Simulation summary

Crystal & Symmetry & System & measured & Theory & Result \\
\hline
Hf$_{2}$Au$_{3}$Li & P4mm & - & - & MACE-MPA-0 (machine-learned potential) & volume 18.1 Å³/atom \\
Ca$_{2}$SnPtO$_{6}$ & C2/m & - & - & DFT-LDA & formation energy -2.27 eV/atom \\
wurtzite BeO & P63mc & +2% uniaxial strain along [1-100] & unstrained BeO (wurtzite, P63mc): band gap 10.6 eV & GW (G0W0 from HSE06) & calculated smallest direct gap 11.04 eV \\
CaY$_{2}$TiO$_{6}$ & R3 & on the lattice of CaIn2TiO6 & - & HSE12 & calculated smallest direct gap 6.034 eV \\